When MgAl4As4Te (Cmc21) is calculated with r²SCAN+rVV10, the bulk modulus K is 66 GPa.
When SnGe9 (I-4) is calculated with HSE, the calculated electronic band gap is 0.5 eV. Measurements on Ge0.9Sn0.1 (alloy, Fd-3m) find a smallest direct gap of 0.53 eV (film, 59 nm, 82 K, photovoltage spectroscopy).
We ran r²SCAN on yttrium monoiodide (P-6m2) and found that its density ρ is 6.10 g/cm³, its energy relative to competing phases is 174 meV atom⁻¹, its cohesive energy is 3.63 eV/atom and its N(E_F) is 0.10 per eV per atom.
We ran r²SCAN on KBiTe2 (R-3m) and found that its ΔE_f is -0.7 eV/atom.
When Mg2Hf3O8 (P4332) is calculated with r²SCAN, the bulk modulus K is 105 GPa.
When Y2Pd4AlSn (P4/mmm) is calculated with GGA-PBEsol, the density ρ is 8.58 g/cm³, the energy relative to competing phases is 87 meV atom⁻¹ and the N(E_F) is 0.51 per eV per atom.
When PbW2O8 (P213) is calculated with r²SCAN, the bulk modulus K is 81 GPa.
We ran r²SCAN+rVV10 on YHf2O5Cl (P21/c) and found that its ΔE_f is -3.7 eV/atom.
When MnNi3Si8 (Pm-3m) is calculated with r²SCAN, the ΔE_f is -0.3 eV/atom.
When Bi4Ti3O12 (I-43d) is calculated with HSE, the calculated lowest direct bandgap is 5.16 eV and the calculated E_g (with SOC) is 4.35 eV. In the lab, Bi4Ti3O12 (phase not stated) shows a band gap of 3.1 eV.
We ran r²SCAN+rVV10 on BaTe (Pm-3m) and found that its calculated electronic band gap is 1.1 eV.
When the (0001) surface of GaVO3 (P63/mmc) is calculated with r²SCAN+U (remark: with the H2O split), the H2O adsorption energy at a metal or metalloid cation site is -1.54 eV and the cation-site adsorption energy of H2O relative to that of NH3 is 0.14 eV.